DFT results

| compound | space group | case | method | result | lab value |
|---|---|---|---|---|---|
| Ru<sub>2</sub>PtAl<sub>3</sub> | P2/m, monoclinic | - | r²SCAN | unit-cell parameter a 4.188 Å; unit-cell edge length b 3.063 Å; unit-cell edge length c 6.638 Å; mass density 9.823 g/cm3; avg. NN distance r<sub>NN</sub> 2.569 Å; mean interatomic distance between platinum and its 14 nearest neighbouring atoms 2.778 Å | - |
| monoclinic Cu<sub>2</sub>SiS<sub>3</sub> | - | -1.5% biaxial strain in the (001) plane | r²SCAN | unit-cell parameter a 6.213 Å; unit-cell edge length b 10.94 Å; unit-cell edge length c 6.340 Å; mass density 4.073 g/cm3; avg. NN distance r<sub>NN</sub> 2.163 Å; distance from silicon to the closest atom in its first coordination shell 2.089 Å | Cu2SiS3 (low-temperature form, Cc): a = 5.29, c = 10.156 Å (298 K, on the paper's own axes); unstrained Cu2SiS3 (low-temperature, Cc): density 3.63 g/cm³ |
| MgSb<sub>2</sub> | Pna2<sub>1</sub>, orthorhombic | - | r²SCAN | unit-cell parameter a 11.19 Å; unit-cell edge length b 6.193 Å; unit-cell edge length c 6.248 Å; mass density 4.107 g/cm3; avg. NN distance r<sub>NN</sub> 2.805 Å; mean interatomic distance between antimony and its 4 nearest neighbouring atoms 2.833 Å | - |
| β-Si<sub>3</sub>N<sub>4</sub> | - | - | r²SCAN | unit-cell parameter a 7.606 Å; unit-cell edge length c 2.906 Å; mass density 3.201 g/cm3; avg. NN distance r<sub>NN</sub> 1.732 Å | a = 7.61, c = 2.92 Å (β), density 3.2 g/cm³ (ceramic, hot-pressed, >95% Si3N4) |
| HfTi<sub>2</sub>O | Cmmm, orthorhombic | - | r²SCAN | unit-cell parameter a 4.628 Å; unit-cell edge length b 8.334 Å; unit-cell edge length c 3.007 Å; mass density 8.309 g/cm3; avg. NN distance r<sub>NN</sub> 2.139 Å | - |
| Rb<sub>4</sub>HClBr<sub>2</sub> | P2/m, monoclinic | - | HSE | unit-cell parameter a 8.199 Å; unit-cell edge length b 4.737 Å; unit-cell edge length c 8.236 Å; mass density 2.960 g/cm3; avg. NN distance r<sub>NN</sub> 3.289 Å; cell angle beta (conventional cell) 109.3 deg | - |
| Cs<sub>2</sub>CaCd<sub>2</sub>S<sub>4</sub> | C2/m, monoclinic | -1.2% uniaxial strain along [100] | r²SCAN | unit-cell parameter a 15.86 Å; unit-cell edge length b 4.251 Å; unit-cell edge length c 8.151 Å; mass density 4.179 g/cm3; avg. NN distance r<sub>NN</sub> 2.786 Å; distance from cadmium to the closest atom in its first coordination shell 2.465 Å | - |
| Ru<sub>2</sub>C | Pnnm, orthorhombic | - | r²SCAN | unit-cell parameter a 4.760 Å; unit-cell edge length b 4.934 Å; unit-cell edge length c 2.894 Å; mass density 10.46 g/cm3; avg. NN distance r<sub>NN</sub> 2.056 Å | - |
| ZrPtSe<sub>2</sub>Te<sub>2</sub> | C2/m, monoclinic | - | rVV10 | unit-cell parameter a 6.746 Å; unit-cell edge length b 3.892 Å; unit-cell edge length c 11.93 Å; mass density 7.416 g/cm3; avg. NN distance r<sub>NN</sub> 2.752 Å; mean interatomic distance between zirconium and its 6 nearest neighbouring atoms 2.919 Å | - |
| ScHfRhZn | P4mm, tetragonal | - | GGA-PBEsol | unit-cell parameter a 3.236 Å; unit-cell edge length c 6.547 Å; mass density 9.486 g/cm3; avg. NN distance r<sub>NN</sub> 2.793 Å | - |
| MgCdSe<sub>2</sub> | P-4m2, tetragonal | -3.6% biaxial strain in the (001) plane | r²SCAN | unit-cell parameter a 4.125 Å; unit-cell edge length c 6.306 Å; mass density 4.561 g/cm3; avg. NN distance r<sub>NN</sub> 2.575 Å; distance from selenium to the closest atom in its first coordination shell 2.553 Å; longest Se bond length in the first coordination shell 2.640 Å | - |
| In<sub>2</sub>Al<sub>2</sub>P<sub>3</sub>Sb | Cm, monoclinic | - | HSE | unit-cell parameter a 13.61 Å; unit-cell edge length b 4.143 Å; unit-cell edge length c 7.174 Å; mass density 4.148 g/cm3; avg. NN distance r<sub>NN</sub> 2.450 Å; cell angle beta (conventional cell) 99.60 deg | - |
| CaSnO<sub>3</sub> | R-3, rhombohedral | +2% biaxial strain in the (0001) plane | r²SCAN | unit-cell parameter a 5.612 Å; unit-cell edge length c 15.04 Å; mass density 5.021 g/cm3; avg. NN distance r<sub>NN</sub> 2.123 Å; distance from oxygen to the closest atom in its first coordination shell 2.075 Å; longest O bond length in the first coordination shell 2.468 Å | unstrained CaSnO3 (R-3): a = 5.487, c = 15.287 Å (diffraction); unstrained CaSnO3 (perovskite type, Pnma): density 5.572 g/cm³ (X-ray cell volume) |
| Ga2Se2Te | I41md | - | r²SCAN | unit-cell parameter a 7.342 Å; unit-cell edge length c 10.82 Å; mass density 4.837 g/cm3; avg. NN distance r<sub>NN</sub> 2.454 Å; distance from selenium to the closest atom in its first coordination shell 2.425 Å; longest Se bond length in the first coordination shell 2.474 Å | a = 7.261, c = 10.72 Å (diffraction) |
| SrCuAgGeS<sub>3</sub>Se | P1, triclinic | at 8 GPa | GGA-PBEsol | unit-cell parameter a 5.752 Å; unit-cell edge length b 5.745 Å; unit-cell edge length c 5.878 Å; mass density 5.616 g/cm3; avg. NN distance r<sub>NN</sub> 2.350 Å; distance from copper to the closest atom in its first coordination shell 2.218 Å | - |
| MgZn3O4 | P-43m | at 6 GPa | r²SCAN | unit-cell parameter a 4.501 Å; mass density 5.178 g/cm3; avg. NN distance r<sub>NN</sub> 1.941 Å; distance from oxygen to the closest atom in its first coordination shell 1.933 Å; longest O bond length in the first coordination shell 1.955 Å; relative volume change -3.719 % | - |
| tetragonal TlInTe<sub>2</sub> | I4/mcm, tetragonal | - | r²SCAN | unit-cell parameter a 8.657 Å; unit-cell edge length c 7.278 Å; mass density 6.994 g/cm3; avg. NN distance r<sub>NN</sub> 3.033 Å; distance from indium to the closest atom in its first coordination shell 2.832 Å; longest In bond length in the first coordination shell 2.832 Å | a = 8.494 Å |
| B<sub>2</sub>AsSb | R3m, rhombohedral | +1.5% uniaxial strain along [1-100] | r²SCAN | unit-cell parameter a 3.596 Å; unit-cell edge length c 17.43 Å; mass density 5.619 g/cm3; avg. NN distance r<sub>NN</sub> 2.125 Å; distance from arsenic to the closest atom in its first coordination shell 2.060 Å; longest As bond length in the first coordination shell 2.184 Å | - |
| SnPbGe<sub>3</sub>Si<sub>3</sub> | Pm, monoclinic | +0.8% biaxial strain in the (001) plane | GGA-PBEsol | unit-cell parameter a 7.226 Å; unit-cell edge length b 4.168 Å; unit-cell edge length c 7.148 Å; mass density 5.168 g/cm3; avg. NN distance r<sub>NN</sub> 2.492 Å; distance from germanium to the closest atom in its first coordination shell 2.433 Å | - |
| SnSi<sub>4</sub>C<sub>5</sub> | I-4m2, tetragonal | - | r²SCAN | unit-cell parameter a 3.169 Å; unit-cell edge length c 22.58 Å; mass density 4.263 g/cm3; avg. NN distance r<sub>NN</sub> 1.923 Å | - |
| InAl4SbAs4 | Imm2 | at 6 GPa | r²SCAN | unit-cell parameter a 4.024 Å; unit-cell edge length b 20.31 Å; unit-cell edge length c 5.679 Å; mass density 4.610 g/cm3; avg. NN distance r<sub>NN</sub> 2.438 Å; average distance from the In site to its 4 nearest neighbors 2.637 Å | - |
| KIrS<sub>2</sub> | R3m, rhombohedral | +3% uniaxial strain along [0001] | HSE | unit-cell parameter a 3.662 Å; unit-cell edge length c 21.17 Å; mass density 5.986 g/cm3; avg. NN distance r<sub>NN</sub> 2.591 Å; distance from potassium to the closest atom in its first coordination shell 3.158 Å; longest K bond length in the first coordination shell 4.074 Å | - |
| Ca<sub>2</sub>PdAuP<sub>2</sub> | Amm2, orthorhombic | - | r²SCAN | unit-cell parameter a 8.202 Å; unit-cell edge length b 4.154 Å; unit-cell edge length c 7.176 Å; mass density 6.052 g/cm3; avg. NN distance r<sub>NN</sub> 2.626 Å; mean interatomic distance between palladium and its 3 nearest neighbouring atoms 2.395 Å | - |
| FePd<sub>2</sub>Cu | P4/mmm, tetragonal | - | r²SCAN | unit-cell parameter a 2.766 Å; unit-cell edge length c 7.066 Å; mass density 10.20 g/cm3; avg. NN distance r<sub>NN</sub> 2.633 Å | - |